DFT results

formula  symmetry  case  functional  remark  result  expt.
wurtzite-type Al₀.₇₅Sc₀.₂₅N with gadolinium substituted on 4.17% of the cation sites  -  stress-free, one quasi-random Al34Sc12Gd2N48 cell  r²SCAN  not checked against measurements  lattice parameter a 3.253 Å; lattice constant c 5.048 Å  -
Al₄NiLu  Cmcm  axes a < c < b  r²SCAN  -  lattice parameter a 3.994 Å; b-axis lattice constant 15.084 Å; lattice parameter c 6.580 Å  -
rock salt Al0.75Sc0.25N with Be on 18.8% of the cation sites and compensating vacancies on 6.25% of the N sites  -  stress-free, one quasi-random Al27Sc12Be9N45 cell  GGA-PBEsol  not checked against measurements  lattice parameter a 4.168 Å  -
vacancy-compensated Mg-doped Pca2₁ Hf₀.₅Zr₀.₅O₂, Mg on 6.25% of cation sites and vacancies on 3.12% of O sites  -  (111) film at 0% biaxial strain, one quasi-random Hf15Zr15Mg2O62 cell  r²SCAN  not checked against measurements  lattice parameter a 5.246 Å; unit-cell parameter b 5.063 Å; lattice constant c 5.077 Å  -
wurtzite-type Al₀.₆₇Sc₀.₃₃N with boron substituted on 8.33% of the cation sites  -  (0001) film at +3% biaxial strain, one quasi-random Al28Sc16B4N48 cell  GGA-PBEsol  not checked against measurements  lattice parameter a 3.350 Å; lattice constant c 4.653 Å  -
wurtzite Al₀.₇₅Sc₀.₂₅N co-doped with Ca (8.33% of cation sites) and Zr (8.33% of cation sites)  -  stress-free, one quasi-random Al28Sc12Zr4Ca4N48 cell  DFT-LDA  not checked against measurements  lattice parameter a 3.322 Å; lattice constant c 4.927 Å  -
AlZrNi₂  Fm3̄m  -  r²SCAN  the lattice has imaginary phonons at 295 K in one or more functionals  lattice parameter a 6.084 Å  a = 6.12 Å
vacancy-compensated Ca-doped Pca2₁ HfO₂, Ca on 3.12% of cation sites and vacancies on 1.56% of O sites  -  (111) film at 0% biaxial strain, one quasi-random Hf31CaO63 cell  DFT-LDA  not checked against measurements  lattice parameter a 5.185 Å; unit-cell parameter b 4.984 Å; lattice constant c 5.016 Å  -